Simulation summary

- LiCuS in #63: DFT (r2SCAN) (remark: without LO-TO splitting) highest phonon wavenumber at q = 0 (without LO–TO splitting) 398 cm-1
- TlBF4 in #141: DFT (r2SCAN) (remark: without LO-TO splitting) highest phonon wavenumber at q = 0 (without LO–TO splitting) 1042 cm-1
- Hf3Cl10 in #2: r2SCAN+rVV10 (remark: without LO-TO splitting) highest phonon wavenumber at q = 0 (without LO–TO splitting) 359 cm-1
- ZrVO3(PO4) in #148: DFT (r2SCAN) (remark: without LO-TO splitting) highest phonon wavenumber at q = 0 (without LO–TO splitting) 1228 cm-1
- Mg2WRe2O12 in #60: DFT (r2SCAN) (remark: without LO-TO splitting) highest phonon wavenumber at q = 0 (without LO–TO splitting) 1042 cm-1
- LiSbS2 in C2/c: DFT (r2SCAN) (remark: without LO-TO splitting) highest phonon wavenumber at q = 0 (without LO–TO splitting) 298 cm-1
- LiInTe2 in #23: r2SCAN+rVV10 (remark: without LO-TO splitting) highest phonon wavenumber at q = 0 (without LO–TO splitting) 286 cm-1
- Hf2N2Se in #71: r2SCAN+rVV10 (remark: without LO-TO splitting) highest phonon wavenumber at q = 0 (without LO–TO splitting) 684 cm-1
- K2Mg(SeO3)2 in R-3m: hybrid DFT (HSE06) (remark: without LO-TO splitting) highest phonon wavenumber at q = 0 (without LO–TO splitting) 852 cm-1
- Nd4Ti3O12 in #148: DFT (r2SCAN) (remark: without LO-TO splitting) highest phonon wavenumber at q = 0 (without LO–TO splitting) 767 cm-1
- PdRuAs2S2 in #4: r2SCAN+rVV10 (remark: without LO-TO splitting) highest phonon wavenumber at q = 0 (without LO–TO splitting) 384 cm-1
- xenotime YPO4: hybrid DFT (HSE06) (remark: without LO-TO splitting) highest phonon wavenumber at q = 0 (without LO–TO splitting) 1074 cm-1 [experiment: highest zone-centre phonon 1058 cm⁻¹ (Raman)]
- Tl2HgSiTe4 in #121: r2SCAN+rVV10 (remark: without LO-TO splitting) highest phonon wavenumber at q = 0 (without LO–TO splitting) 333 cm-1
- Cs2UZrO6 in #225: DFT (LDA) (remark: without LO-TO splitting) highest phonon wavenumber at q = 0 (without LO–TO splitting) 757 cm-1
- ScAlCO in R-3m: DFT-PBEsol (remark: without LO-TO splitting) highest phonon wavenumber at q = 0 (without LO–TO splitting) 737 cm-1
- YTiO3F in #12: DFT (r2SCAN) (remark: without LO-TO splitting) highest phonon wavenumber at q = 0 (without LO–TO splitting) 777 cm-1
- ZrCl4 in #43: r2SCAN+D4 (remark: without LO-TO splitting) highest phonon wavenumber at q = 0 (without LO–TO splitting) 405 cm-1
- RbAuP in #12: r2SCAN+rVV10 (remark: without LO-TO splitting) highest phonon wavenumber at q = 0 (without LO–TO splitting) 385 cm-1
- Pb2ScF7 in #71: DFT (r2SCAN) (remark: without LO-TO splitting) highest phonon wavenumber at q = 0 (without LO–TO splitting) 459 cm-1
- LaAgCdP2 in #156: r2SCAN+rVV10 (remark: without LO-TO splitting) highest phonon wavenumber at q = 0 (without LO–TO splitting) 287 cm-1
- LiCaBO3 in P63/m: DFT (r2SCAN) (remark: without LO-TO splitting) highest phonon wavenumber at q = 0 (without LO–TO splitting) 1228 cm-1
- orthorhombic BeSiN2 in #33: DFT (r2SCAN) (remark: without LO-TO splitting) highest phonon wavenumber at q = 0 (without LO–TO splitting) 953 cm-1
- Ag3PS4 in #121: DFT (r2SCAN) (remark: without LO-TO splitting) highest phonon wavenumber at q = 0 (without LO–TO splitting) 488 cm-1
- In2Te2BrCl in #6: r2SCAN+rVV10 (remark: without LO-TO splitting) highest phonon wavenumber at q = 0 (without LO–TO splitting) 335 cm-1
- Sc3AsO6 in #199: r2SCAN+D4 (remark: without LO-TO splitting) highest phonon wavenumber at q = 0 (without LO–TO splitting) 684 cm-1
- LiICl4 in #15: r2SCAN+D4 (remark: without LO-TO splitting) highest phonon wavenumber at q = 0 (without LO–TO splitting) 374 cm-1
- Na2SnF6 in I4/m: r2SCAN+rVV10 (remark: without LO-TO splitting) highest phonon wavenumber at q = 0 (without LO–TO splitting) 582 cm-1
- BaEr2Si3O10 in P21/m: DFT (r2SCAN) (remark: without LO-TO splitting) highest phonon wavenumber at q = 0 (without LO–TO splitting) 1070 cm-1
- LiAu2PS4 in #23: r2SCAN+D4 (remark: without LO-TO splitting) highest phonon wavenumber at q = 0 (without LO–TO splitting) 535 cm-1
- RbTl2GaF6 in #225: DFT (r2SCAN) (remark: without LO-TO splitting) highest phonon wavenumber at q = 0 (without LO–TO splitting) 555 cm-1
- Bi4Re2O13 in #4: r2SCAN+rVV10 (remark: without LO-TO splitting) highest phonon wavenumber at q = 0 (without LO–TO splitting) 992 cm-1
- Ba2IrNbO6 in #225: r2SCAN+rVV10 (remark: without LO-TO splitting) highest phonon wavenumber at q = 0 (without LO–TO splitting) 784 cm-1